{"compound": "GeBi₂Sb₂Se₇", "space_group": "P3m1", "method": "r²SCAN+rVV10", "average volume per atom [Å³/atom]": 27.1}
{"compound": "YFe₂Ge₂", "space_group": "I4/mmm", "system": "+2.25% biaxial strain parallel to (001)", "method": "MACE-MPA-0 (machine-learned potential)", "average volume per atom [Å³/atom]": 16.1}
{"compound": "HfPt₂Se₄Te₂", "space_group": "Cm", "system": "-2% biaxial strain parallel to (001)", "method": "r²SCAN+D3(BJ)", "average volume per atom [Å³/atom]": 24.0}
{"compound": "Sc₂TaVO₈", "space_group": "Amm2", "method": "r²SCAN", "average volume per atom [Å³/atom]": 13.7}
{"compound": "ordered AgAlS₁.₅Te₀.₅", "space_group": "C2", "system": "ε_[001] = +0.8%, uniaxial", "method": "GGA-PBEsol", "average volume per atom [Å³/atom]": 22.7}
{"compound": "Cu₈Ga", "space_group": "I4/mmm", "system": "ε_[001] = +2%, uniaxial", "method": "r²SCAN", "average volume per atom [Å³/atom]": 11.8}
{"compound": "Y₅ScNi₂Zn₄", "space_group": "C2/m", "system": "+2% biaxial strain parallel to (001)", "method": "GGA-PBEsol", "average volume per atom [Å³/atom]": 20.5}
{"compound": "BaNb₂O₆ (barium metaniobate)", "space_group": "Pmma", "system": "+1.2% biaxial strain parallel to (001)", "method": "PET-OMat-S (machine-learned potential)", "average volume per atom [Å³/atom]": 15.0, "observed": "unstrained BaNb2O6 (P21/c): volume = 13.86 Å³/atom (diffraction)"}
{"compound": "KFeO₃", "space_group": "R3̄", "method": "HSE06", "average volume per atom [Å³/atom]": 13.4}
{"compound": "LiCd₂InSe₄", "space_group": "I4̄2m", "system": "+1.5% biaxial strain parallel to (001)", "method": "HSE06", "average volume per atom [Å³/atom]": 28.0}
{"compound": "Ti₂Ni₁₂Si₇", "space_group": "P3̄", "method": "r²SCAN", "average volume per atom [Å³/atom]": 11.8}
{"compound": "CoZn", "space_group": "P4/mmm", "method": "GGA-PBEsol", "average volume per atom [Å³/atom]": 11.6}